Pb4FeSb6S14 (P21/c) (on the r2SCAN+D3 structure) was studied in PBEsol+U (remark: D3 may have made this false; on the structure from r²SCAN+D3, of the electrons alone, at long wavelengths), where its refractive index n equals 3.57 and its double refraction equals 0.443.
Within r2SCANh, h-MnLuO3 (P6_3cm, hexagonal) is found to have an orientation-averaged shear modulus G of 83.6 GPa, an orientation-averaged Young's modulus of 218 GPa, a ν (polycrystalline) of 0.300, an elastic constant C11 of 248 GPa, an elastic constant C12 of 128 GPa and an elastic constant C13 of 135 GPa.
Within vdW-DF3-opt2, tetragonal Sn2Rh (I4/mcm, tetragonal) is found to have a formation energy per atom of -0.39 eV per atom.
monoclinic GaBr3 (P2_1/c, monoclinic) was studied in DFT-r2SCAN, where its energy of cohesion equals 2.64 eV per atom. When GaBr3 (phase not stated) is measured, the cohesive energy is 2.64 eV per atom (heats of formation).
monoclinic CdBi2S4 (C2/m, monoclinic) was studied in HSE06, corrected for spin-orbit coupling, where its formation energy per atom equals -0.37 eV per atom.
Within rev-vdW-DF2, gray As is found to have an orientation-averaged shear modulus G of 31.2 GPa, an orientation-averaged Young's modulus of 76.4 GPa, a ν (polycrystalline) of 0.225, an elastic constant C11 of 130 GPa, an elastic constant C12 of 41.8 GPa and an elastic constant C13 of 28.7 GPa. Measurements on it find a Young's modulus of 39 GPa, a C11 of 130 GPa (trigonal, single crystal, 298 K), a C12 of 30.3 GPa (trigonal, single crystal, 298 K) and a C13 of 64.3 GPa (single crystal, ultrasonic pulse echo).
KAg11V4O16 (Pbca) (on the r2SCAN structure) was studied in HSE06 with spin-orbit coupling, where its theoretical bandgap equals 2.06 eV.
C15 Rh2Y was studied in B3LYP, where its volume per atom equals 18.1 Å^3/atom. In the lab, it shows a volume of 17.49 Å³/atom (diffraction).
LaRu4Sb12 (Im-3) was studied in r2SCAN+rVV10, where its volume per atom equals 23.7 Å^3/atom.
orthorhombic MnBaF4 (Cmc2_1, orthorhombic) was studied in BEEF-vdW, where its volume per atom equals 17.1 Å^3/atom. As measured, it has a volume of 15.93 Å³/atom (255 K, diffraction).
Within BLYP, cubic Fe4CaSb12 (Im-3, cubic) is found to have a formation energy per atom of -0.01 eV per atom.
Cs2In2(Te4O10)(TeO3)2 (P-1) was studied in r2SCAN0, where its theoretical direct gap Eg^dir equals 5.57 eV.
Within r2SCAN with independent particles and G0W0's gap, cubic SnMg2 (with r2SCAN cell and atomic positions) is found to have an electronic dielectric constant of 15.1. In the lab, it shows an electronic permittivity of 15.5.
Within DFT-PBEsol, α-InCuSe2 is found to have a speed of sound for longitudinal waves of 4.01 km/s, a transverse acoustic velocity of 1.98 km/s and a θ_Debye of 227 K. Experiment gives it a longitudinal speed of sound of 4.143 km/s (polycrystal, 295 K, ultrasonic pulse-echo), a transverse speed of sound of 2.1 km/s (diamond-like, literature experiment) and a Debye temperature of 221.9 K (chalcopyrite).
zinc-blende SiC was studied in r2SCAN, at 300 K with vibrations, where its volume per atom equals 10.4 Å^3/atom. Measurements on it find a volume of 10.35 Å³/atom (diffraction).
Within PBE+D3, monazite-type CePO4 is found to have a unit-cell edge length a of 6.475 Å, a unit-cell edge length b of 7.043 Å, a c lattice constant of 8.219 Å and an angle between the a and c axes of 126.21 °. In experiments on CePO4 (P21/c), b = 7.016 Å (diffraction, on the paper's own axes).
CsCl-type OsTi was studied in BLYP, where its volume per atom equals 15.4 Å^3/atom. Experiment gives it a volume of 14.47 Å³/atom (diffraction).
Within r2SCAN+U, CaMn2O4 (Pbcm) is found to have a unit-cell edge length a of 3.162 Å, a unit-cell edge length b of 9.994 Å and a c lattice constant of 9.696 Å. In experiments on it, a = 3.155, b = 9.988, c = 9.677 Å (293 K, diffraction, on the paper's own axes).
Within HSEsol, cristobalite-type BPO4 (I-4, tetragonal) is found to have a total (electronic + ionic) dielectric constant of 4.6.
monoclinic CuF2 was studied in DFT-PBEsol, where its unit-cell edge length b equals 4.554 Å, its c lattice constant equals 5.302 Å and its angle between the a and c axes equals 120.01 °. Experimentally, it has a = 3.294, b = 4.568, c = 5.358 Å (4.2 K, neutron powder diffraction, on the paper's own axes).
Within vdW-DF2, Ruddlesden-Popper Zr2Ba3S7 (P4_2/mnm, tetragonal) is found to have a unit-cell edge length a of 7.276 Å and a c lattice constant of 25.943 Å. Experiment gives it a = 7.079, c = 25.437 Å (n=2 Ruddlesden-Popper, with octahedral rotation, single crystal, single-crystal X-ray diffraction).
Cs2W3O9(TeO3) (P63) was studied in r2SCAN+D3, where its formation energy per atom equals -2.20 eV per atom.
tetragonal GaTlTe2 (I4/mcm, tetragonal) was studied in vdW-DF3-opt2, where its formation energy per atom equals -0.35 eV per atom.
Within DFT-PBE, BiCu3O2(SeO3)2Cl (Pmmn) is found to have an electronic dielectric constant of 6.54.
trigonal ZnMn2As2 (P-3m1, trigonal) was studied in vdW-DF2 (remark: it relaxed far from the starting structure; in its own antiferromagnetic order), where its net magnetization equals 0.00 μB/atom.
orthorhombic CuHo2BaO5 (Pnma, orthorhombic) was studied in HSE06+D3 (remark: in its own antiferromagnetic order; 4f moments left out), where its net magnetization equals 0.00 μB/atom.
hexagonal VB2 was studied in PBE0, where its net magnetization equals 0.00 μB/atom.
Within revPBE, trigonal Bi2SrO6 (P-31m, trigonal) is found to have a volume per atom of 17.1 Å^3/atom. Measurements on it find a volume of 15.77 Å³/atom (diffraction).
Within PET-OMat (a learned potential that was trained on PBE), at its own relaxed structure and not DFT's, D023 ZrAl3 (I4/mmm) is found to have a volume per atom of 17.4 Å^3/atom. Experimentally, it has a volume of 17.28 Å³/atom (diffraction).
wurtzite-stannite CdCu2SiS4 was studied in rev-vdW-DF2, where its unit-cell edge length a equals 7.626 Å, its unit-cell edge length b equals 6.454 Å and its c lattice constant equals 6.262 Å. Experimentally, it has a = 7.609, b = 6.481, c = 6.249 Å (single crystal, 296 K, single-crystal XRD, on the paper's own axes).
A15 Nb3Al (Pm-3n) was studied in revPBE, where its volume per atom equals 17.8 Å^3/atom.
chalcopyrite CuInS2 (I-42d) was studied in r2SCAN+D3, where its highest phonon frequency as q → 0 including the nonanalytic term equals 345 cm-1.